DFT results

- TaRu₅Si₄ (No. 123), +1.5% equibiaxial strain in (110), other strain components zero: r²SCAN+SOC density of states within about 0.2 eV of the Fermi level 0.367 states/eV per atom, mean in-plane stress, positive in tension 8.320 GPa
- half-Heusler HfPtGe (No. 216), +3.6% [001] uniaxial strain: DD-PBE0 calculated smallest direct gap 1.322 eV
- K₂CaSn₂S₄ (No. 12): PBEsol (remark: doubtful) static dielectric constant 13.1
- CsOsF6 (R-3m): HSE06 (remark: without LO-TO splitting) highest zone-center phonon 693 cm⁻¹
- Pb₂HfO₄ (No. 135), in the Sn₂HfO₄ lattice: r²SCAN static dielectric constant 15.8
- CoPtNi₂GeSi (No. 99): r²SCAN volume 12.3 Å³ per atom
- SnO₂ (No. 61): rigid-ion Morse (force field) volume 12.4 Å³ per atom; vs measured: SnO2 (P42/mnm): volume 11.92 Å³/atom (diffraction)
- Cu2GaBTe3Se (P1): PBEsol (remark: doubtful) mean electronic relative permittivity 12.86, long-wavelength refractive index (mean over directions) 3.586
- Cu₂TiP₂ (No. 164): PET-OMAD-S (machine-learned potential) shear modulus (Hill average) 58.89 GPa, Young's modulus (Hill average) 155.5 GPa, elastic constant C11 241.0 GPa, elastic constant C12 112.0 GPa, elastic constant C13 93.54 GPa, elastic constant C33 219.1 GPa
- MgHgZn₃S₃Te₂ (No. 8): r²SCAN+rVV10 formation energy -0.77 eV per atom
- Rb₂SnMg₂Te₄ (No. 12): r²SCAN (remark: without LO-TO splitting) highest zone-center phonon 293 cm⁻¹
- In₂Ga₃As₅ (No. 44): PBEsol lowest optical phonon at the zone centre (negative if imaginary) 45.23 cm⁻¹, mean lattice thermal conductivity at 300 K 13.24 W/(m K), mean lattice thermal conductivity at 300 K with a single isotope of each element 13.30 W/(m K)